Crystal	Space group	Case	Method	Remark	Volume [Å^3/atom]	measured
orthorhombic ScZr2NbC4	No. 74	-	r2SCAN meta-GGA	-	12	-
PbHfO3	P4mm	-	r2SCAN meta-GGA	doubtful	14	PbHfO3 (Pbam): volume 13.97 Å³/atom (diffraction)
monoclinic Mg8Pt4Pd2ZnCu	No. 10	-	DFT (PBEsol)	-	16	-
CaMg5ZnCu	C2/m	-	r2SCAN meta-GGA	-	22	-
monoclinic TiSnPt2S8	No. 12	-	r2SCAN meta-GGA	-	21	-
hexagonal Hf3Rh2CoAl3	No. 189	-	MS-B86bl	-	16	-
tetragonal YBa2Ag3O6	No. 123	under 8 GPa pressure	r2SCAN meta-GGA	-	16	-
tetragonal FeGaO4	No. 109	under biaxial strain of +1.6% in the (001) plane	DFT (PBEsol)	-	10	-
monoclinic ZrMoWO8	No. 8	-	MS1	-	17	-
orthorhombic HfAlGe	No. 63	-	PET-OMat-S (machine-learned potential)	-	18	-
tetragonal PbCdF4	No. 123	under 10 GPa pressure	mBEEF	-	14	-
orthorhombic Y2ScGaN4	No. 65	-	r2SCAN meta-GGA	-	13	-
orthorhombic Ba5SrTi4O14	No. 38	under 3 GPa pressure	r2SCAN meta-GGA	-	14	-
rhombohedral HgSe	No. 160	-	DFT (PBEsol)	-	29	HgSe (F-43m): volume 28.07 Å³/atom (diffraction)
tetragonal MnRh5Au2	No. 139	-	DFT (PBEsol)	not the ground state	14	-
cubic Pb7SnSe8	No. 225	under biaxial strain of +0.5% in the (001) plane	PET-MAD-S 1.6 (machine-learned potential)	-	30	-